{"formula": "Co₃MgO₄", "sg": "No. 38", "xc": "r²SCAN", "remark": "not the ground state", "density [g/cm³]": 4.479, "mean distance to the nearest neighbour [Å]": 1.943, "lattice constant a [Å]": 3.223, "lattice constant b [Å]": 7.847, "lattice constant c [Å]": 7.772, "mean distance from the Co site to its 4 nearest neighbours [Å]": 1.974}
{"formula": "Na2Pb2Cl3I3", "sg": "P-4m2", "case": "at 1 GPa", "xc": "GGA-PBE", "change in volume [%]": -5.281}
{"formula": "antifluorite PbMg₂", "xc": "r²SCAN", "longitudinal speed of sound in a polycrystal [km/s]": 3.910, "transverse speed of sound in a polycrystal [km/s]": 2.379, "elastic Debye temperature [K]": 261.2, "measured": "Debye temperature = 275 K (from elastic constants, from measured elastic constants)"}
{"formula": "ZrNbPb₂O₆", "sg": "No. 123", "xc": "GGA-PBE", "formation energy [eV per atom]": -2.18}
{"formula": "Cu₃Al", "sg": "No. 25", "case": "lattice fixed to that of NiCu₃", "xc": "GGA-PBEsol", "mean distance to the nearest neighbour [Å]": 2.482, "mean distance from the Al site to its 12 nearest neighbours [Å]": 2.503}
{"formula": "AgIrRu₂", "sg": "No. 12", "xc": "LDA", "calculated band gap [eV]": 0.00}
{"formula": "AlYSe₃", "sg": "No. 167", "xc": "PW91", "remark": "doubtful: it includes the strain energy of another functional's geometry", "energy relative to the Imma structure [meV/atom]": 25.05}
{"formula": "ordered Sc₀.₅In₀.₅N", "sg": "No. 123", "xc": "GGA-PBEsol", "elastic constant C33 [GPa]": 310.9, "elastic constant C44 [GPa]": 129.2, "Poisson's ratio (Hill average)": 0.242, "longitudinal speed of sound in a polycrystal [km/s]": 7.378, "transverse speed of sound in a polycrystal [km/s]": 4.302, "elastic Debye temperature [K]": 621.6}
{"formula": "B2 FeCo", "sg": "No. 221", "case": "(001)-plane biaxial strain: -2.4%", "xc": "PET-OMat-S (machine-learned potential)", "remark": "without LO-TO splitting", "highest zone-center phonon [cm⁻¹]": 249}
{"formula": "Ge2Si3C3Sn2", "sg": "R3m", "case": "-1% biaxial strain in the (0001) plane", "xc": "GGA-PBEsol", "strain normal to the (0001) plane [%]": 0.483}
{"formula": "InTe", "case": "sheet, on the lattice of InSe", "xc": "GGA-PBE", "electron affinity [eV]": 3.74}
{"formula": "AlInPAs", "sg": "No. 160", "xc": "HSE06+D3(BJ)", "calculated smallest direct gap [eV]": 1.387}
{"formula": "TiHfPb₂O₆", "sg": "No. 99", "xc": "PBE+U", "calculated band gap [eV]": 2.45}
{"formula": "ordered PtGe₀.₂₅Si₀.₇₅", "sg": "No. 4", "xc": "PET-OMat-S (machine-learned potential)", "formation energy [eV per atom]": -0.61}
{"formula": "Nb₅TaN₆", "sg": "No. 189", "xc": "revPBE", "density of states within about 0.4 eV of the Fermi level [states/eV per atom]": 0.205}
{"formula": "L10 FePt", "sg": "P4/mmm", "xc": "EAM (force field)", "remark": "without LO-TO splitting", "highest zone-center phonon [cm⁻¹]": 232}
{"formula": "NbTaLu₂O₈", "sg": "No. 5", "xc": "MACE-MPA-0 (machine-learned potential)", "lowest optical phonon at the zone centre (negative if imaginary) [cm⁻¹]": 99.87}
{"formula": "SnNbSr₂O₆", "sg": "No. 123", "xc": "MACE-MPA-0 (machine-learned potential)", "remark": "without LO-TO splitting", "highest zone-center phonon [cm⁻¹]": 607}
{"formula": "HfTiCN", "sg": "No. 123", "case": "+1.6% uniaxial strain parallel to [001]", "xc": "PET-OMAD-S (machine-learned potential)", "remark": "without LO-TO splitting", "highest zone-center phonon [cm⁻¹]": 629}
{"formula": "PbGeO₂", "sg": "No. 8", "case": "P = 4 GPa", "xc": "LDA", "calculated smallest direct gap [eV]": 1.275}
{"formula": "MoSSe", "sg": "No. 156", "case": "(0001)-plane biaxial strain: +1.5%", "xc": "GFN1-xTB (tight binding)", "remark": "doubtful: it relaxed to a cell whose proportions differ from the given one's by over 8%", "electron effective mass [electron masses]": 0.80}
{"formula": "InFeNP", "sg": "Pmm2", "case": "-1.5% biaxial strain in the (001) plane", "xc": "GGA-PBEsol", "longest distance from Fe to its first shell of neighbours [Å]": 1.804, "strain normal to the (001) plane [%]": 1.662}
{"formula": "InAu₂", "sg": "No. 194", "xc": "LDA", "remark": "doubtful: it includes the strain energy of another functional's geometry", "formation energy [eV per atom]": -0.10}
{"formula": "K₅PH₂", "sg": "No. 123", "xc": "PBE+D3", "volume [Å³ per atom]": 32.7}
{"formula": "PtRuBe₂", "sg": "No. 123", "xc": "GGA-PBE", "remark": "without LO-TO splitting", "highest zone-center phonon [cm⁻¹]": 481}
{"formula": "PdCo₄Fe₅", "sg": "No. 83", "case": "-2.4% uniaxial strain parallel to [110]", "xc": "GGA-PBEsol", "volume [Å³ per atom]": 11.4}
{"formula": "Ni₉Fe₂Mn", "sg": "No. 65", "case": "(001)-plane biaxial strain: -1.5%, cell clamped out of plane", "xc": "GGA-PBEsol", "density of states within about 0.4 eV of the Fermi level [states/eV per atom]": 0.837, "spin polarisation near the Fermi level [%]": -30.54, "largest spin moment on one atom [μB]": 3.158, "mean in-plane stress, positive in tension [GPa]": -7.724}
{"formula": "cubic CdTe", "xc": "GGA-PBE", "remark": "doubtful", "static dielectric constant": 13.2, "measured": "static permittivity = 10.2 (zincblende, 300 K)"}
{"formula": "BN", "case": "atomically thin sheet", "xc": "r²SCAN", "lowest optical phonon at the zone centre (negative if imaginary) [cm⁻¹]": 828.7}
{"formula": "alpha-AlF₃", "sg": "No. 167", "xc": "PET-OMat-S (machine-learned potential)", "volume [Å³ per atom]": 11.6, "measured": "volume = 10.90 Å³/atom (diffraction)"}
{"formula": "Sn₃Pt₂", "sg": "No. 194", "xc": "PET-OMat-S (machine-learned potential)", "elastic constant C44 [GPa]": 26.49, "Poisson's ratio (Hill average)": 0.381, "longitudinal speed of sound in a polycrystal [km/s]": 3.530, "transverse speed of sound in a polycrystal [km/s]": 1.547, "elastic Debye temperature [K]": 184.7}
{"formula": "ordered In₀.₇₅Ga₀.₂₅As", "sg": "No. 47", "case": "P = 3 GPa", "xc": "GGA-PBEsol", "lattice constant a [Å]": 3.820, "lattice constant b [Å]": 4.055, "lattice constant c [Å]": 10.80, "density [g/cm³]": 7.083, "mean distance to the nearest neighbour [Å]": 2.809, "mean distance from the As site to its first shell of neighbours [Å]": 2.836}